formula  space group  case  theory  remark  result  measured
Ga₅N₂PSb₂  R3m  -  PET-MAD-S 1.6 (machine-learned potential)  -  lowest zone-center optical phonon frequency (negative if imaginary) 34.51 1/cm  -
TaPbNO₂  P4/mmm  -  HSE06@PBE  -  theoretical Eg 1.37 eV  -
SnMnAgTlI₆  R3  -  GGA-PBEsol  -  theoretical Eg 1.12 eV  -
ZnRbK₃P₂  R3m  -  r²SCAN  -  formation energy per atom -0.51 eV atom⁻¹  -
Ni₂PdCo₃  P3m1  -  EAM (force field)  without LO-TO splitting  highest Γ-point phonon frequency 306 1/cm  -
silver zinc tin sulfide (Ag₂ZnSnS₄)  P-42m  P-42m-ordered, unlike-pair fraction 33%  PET-OMat-S (machine-learned potential)  -  highest Gamma-point phonon wavenumber of the calculated cell 340.1 1/cm; relative energy E_rel (reference: P-42c ordering) 165.6 meV per atom  -
CeFeGa2  Cmcm  -  optB86b-vdW  -  electronic density of states near the Fermi level (within about 0.2 eV) 1.212 states/eV per atom  -
Zn₃STe₂  P3m1  uniaxially strained by +1% along [1-100]  GGA-PBEsol  -  theoretical lowest direct bandgap 0.225 eV  -
PbHfSr₂O₆  R3  -  SevenNet-0 (machine-learned potential)  -  C44 55.71 GPa; Poisson's ratio (Voigt–Reuss–Hill average) 0.294; longitudinal wave velocity of the polycrystalline aggregate 5.112 km/s; S-wave velocity of the polycrystalline material 2.759 km/s; elastic Debye temperature θD 374.7 K  -
TiPt3Se6Te2  P3m1  -  rev-vdW-DF2  -  cell volume per atom 22.3 Å3/atom  -
PdCr₃  Pm-3n  -  HSE  -  cell volume per atom 12.1 Å3/atom  -
CrInO₂  C2/m  (010) plane strained biaxially by +1.5%  MS-B86bl  -  net spin moment 0.00 μ_B/atom  -
PdTeO₃  P2₁/m  (001) plane strained biaxially by -1%  HSE  -  theoretical lowest direct bandgap 2.322 eV; median optical transition energy 7.046 eV  -
cubic Laves phase Co₂Ti  -  -  PET-OMat-S (machine-learned potential)  -  longitudinal wave velocity of the polycrystalline aggregate 6.250 km/s; S-wave velocity of the polycrystalline material 3.527 km/s; elastic Debye temperature θD 506.9 K  -
MoNbS₄  R3m  -  r2SCAN+D3(BJ)  -  formation energy per atom -1.15 eV atom⁻¹  -
α-lead monoxide  -  uniaxially strained by +1% along [100]  LDA  -  theoretical lowest direct bandgap 2.186 eV  unstrained PbO (P4/nmm): smallest direct gap 2.84 eV (300 K, optical absorption)
SrAuIn  Pnma  +0.75% biaxial strain in the (001) plane  r²SCAN  -  cell volume per atom 26.4 Å3/atom  -
Cu₃V₂Ti₂  P3m1  -  r2SCAN+SOC  doubtful: it includes the strain energy of another functional's geometry  formation energy per atom 0.02 eV atom⁻¹  -
Bi₃Sr₇O₂  I4/mmm  -  MACE-MPA-0 (machine-learned potential)  -  cell volume per atom 30.9 Å3/atom  -
L12 InAg₃  -  uniaxially strained by +2.4% along [110]  r²SCAN  -  density ρ 9.855 g/cm3; mean distance to the closest neighbouring atom 2.951 Å; shortest Ag–X distance (X in the first shell) 2.951 Å; distance from Ag to its farthest first-shell neighbor 3.033 Å; avg. transverse strain εT -0.875 %  -
NiRh₂Mo₃  P-6m2  -  vdW-DF-cx  doubtful: it includes the strain energy of another functional's geometry  formation energy per atom -0.02 eV atom⁻¹  -
BaPdPO6  P312  -  SevenNet-0 (machine-learned potential)  -  cell volume per atom 14.0 Å3/atom  -
PdCoFe₂  I4/mmm  fixed Fe₂CoNi cell  GGA-PBEsol  -  net spin moment 1.61 μ_B/atom  -
Cu6Sn  R-3m  +2.25% biaxial strain in the (10-10) plane, other dimensions held  r²SCAN  doubtful  strain energy per atom 11.54 meV per atom  -